- tetragonal Al₂BaSe₄ in I4/m, using the BaFe₂Se₄ cell parameters: PBEsol (remark: without LO-TO splitting) highest Γ-point phonon frequency 552 cm⁻¹
- orthorhombic CrRh₂ in Cmcm: PBEsol (remark: without LO-TO splitting) highest Γ-point phonon frequency 277 cm⁻¹
- trigonal Au₂CuPt₃ in P3̄m1, -1.5% [11̄00] uniaxial strain: PBEsol (remark: without LO-TO splitting) highest Γ-point phonon frequency 245 cm⁻¹
- monoclinic strontium gallate in C2: PBEsol (remark: without LO-TO splitting) highest Γ-point phonon frequency 753 cm⁻¹
- hexagonal FeInO₃ in P6₃/mmc, P = 9 GPa: MACE-MPA-0 (machine-learned potential) (remark: not the ground state; without LO-TO splitting) highest Γ-point phonon frequency 584 cm⁻¹
- AuCu2Ag in Pmmm: PET-MAD-S 1.6 (machine-learned potential) (remark: without LO-TO splitting) highest Γ-point phonon frequency 192 cm⁻¹
- triclinic AlCu₂GaOSe₃ in P1: r2SCAN (remark: without LO-TO splitting) highest Γ-point phonon frequency 669 cm⁻¹
- rhombohedral F₆FeRb in R3̄m: r2SCAN (remark: without LO-TO splitting) highest Γ-point phonon frequency 682 cm⁻¹
- rhombohedral Lu₂MgO₆Sn in R3̄, using the MgLa₂SnO₆ cell parameters: r2SCAN (remark: without LO-TO splitting) highest Γ-point phonon frequency 630 cm⁻¹
- InVO4 in I41/a, on the lattice of ScVO4: r2SCAN (remark: doubtful: two programs disagree under PBEsol; without LO-TO splitting) highest Γ-point phonon frequency 860 cm⁻¹; vs experimental value: unstrained InVO4 (Cmcm): highest zone-centre phonon = 918 cm⁻¹ (Raman)
- trigonal NbNiTe in P3m1: r²SCAN+rVV10 (remark: without LO-TO splitting) highest Γ-point phonon frequency 224 cm⁻¹
- tetragonal CuRu₃V₂ in P4/mmm: HSE06 (remark: without LO-TO splitting) highest Γ-point phonon frequency 365 cm⁻¹
- orthorhombic C₃Si₂Zr in Imm2, +3% [010] uniaxial strain: PBEsol (remark: without LO-TO splitting) highest Γ-point phonon frequency 790 cm⁻¹
- In2Ga in C2/m: PBEsol (remark: without LO-TO splitting) highest Γ-point phonon frequency 124 cm⁻¹
- trigonal S₅Se₃W₄ in P3m1, P = 1 GPa: CHGNet 0.3.0+D3(BJ) (machine-learned potential) (remark: without LO-TO splitting) highest Γ-point phonon frequency 435 cm⁻¹
- InAlN2 in Pmn21: r2SCAN (remark: without LO-TO splitting) highest Γ-point phonon frequency 737 cm⁻¹
- monoclinic ClF₂K in C2/m: r2SCAN (remark: without LO-TO splitting) highest Γ-point phonon frequency 463 cm⁻¹
- rhombohedral F₆FeLi in R3̄, using the LiOsF₆ cell parameters: PBEsol (remark: without LO-TO splitting) highest Γ-point phonon frequency 662 cm⁻¹
- monoclinic La₄SSe₅ in Pm: r2SCAN (remark: without LO-TO splitting) highest Γ-point phonon frequency 278 cm⁻¹
- Cs4RbCuO2Te in P4/mmm, +3.38% shear strain between [110] and [001]: PBEsol (remark: without LO-TO splitting) highest Γ-point phonon frequency 608 cm⁻¹
- monoclinic AgBr₅Pb₂ in C2/c, P = 1.5 GPa: r2SCAN (remark: without LO-TO splitting) highest Γ-point phonon frequency 143 cm⁻¹
- tetragonal magnesium germanium phosphide in I4̄2d: PBEsol (remark: without LO-TO splitting) highest Γ-point phonon frequency 381 cm⁻¹
- monoclinic Pb₃Se₄ in C2/m, using the Sn₃Se₄ cell parameters: PET-OMAD-S (machine-learned potential) (remark: without LO-TO splitting) highest Γ-point phonon frequency 161 cm⁻¹
- rhombohedral CaSSrTe in R3m: optPBE-vdW (remark: without LO-TO splitting) highest Γ-point phonon frequency 212 cm⁻¹